Simulation summary

At the r2SCAN+rVV10 level, NaSn₄P₃O₁₂ in R3c shows a lowest optical vibration at Γ of 24 cm⁻¹, a highest vibration at Γ, with the longitudinal shift of 1120 cm⁻¹ and a mean frequency of the polar vibrations of 97 cm⁻¹.
According to r²SCAN, Al₁₁Mn₂W₂ in P1̄ has a volume of 15 Å³ per atom.
At the r²SCAN level, vacancy-ordered double perovskite cesium zirconium chloride shows an electronic permittivity by r2SCAN of 2.80.
According to r2SCAN+rVV10, ScHgAgI₆ in P312 has a volume of 36 Å³ per atom.
According to mBJ, chalcopyrite FeAgSe₂ has a theoretical excess of the least direct gap over the band gap in mBJ of 0.07 eV.
According to HSE, tetragonal bismuth oxybromide in P4/nmm has a volume of 23 Å³ per atom. Experimentally, it has a volume of 20.64 Å³/atom (diffraction).
At the r²SCAN level, LaPSe in P2₁/m shows a hole mass in the heaviest direction of 5.09 mₑ, a holes' distance to the next band at their edge of 0.85 eV, an electrons' least distance to the next band, among the states near their edge of 0.58 eV, a holes' least distance to the next band, among the states near their edge of 0.50 eV and a mean mass of the heavier carrier of 2.84 mₑ.
According to PBE, for the best-conducting or the mean polarisation, Zr4PdZn in Cmmm (wavelength: 633, thickness: 10) has an energy of the lowest plasmon for the best-conducting or the mean polarisation of 13.92 eV.
At the isotropic Eliashberg theory in r2SCAN level, Os₂BaP₂ in I4/mmm shows a superconducting temperature by isotropic Eliashberg theory of 0.0 K.
At the r²SCAN level, Cr2B3 in Cmcm shows a density of 5.63 g/cm³, an energy above competing phases of 11 meV/atom, a cohesive energy of 5.48 eV/atom and a states at Fermi level of 0.45 per eV per atom. Experiment gives it a density of 5.6 g/cm³ (theoretical density).
At the the Bethe-Salpeter equation (on r2SCAN's bands) level, Sr₃O₂CN₂ in P3̄m1 shows a binding energy of the lowest singlet exciton by the Bethe-Salpeter equation of 0.739 eV.
According to r²SCAN, MoCoB in Pnma has a formation energy of -0.4 eV per atom.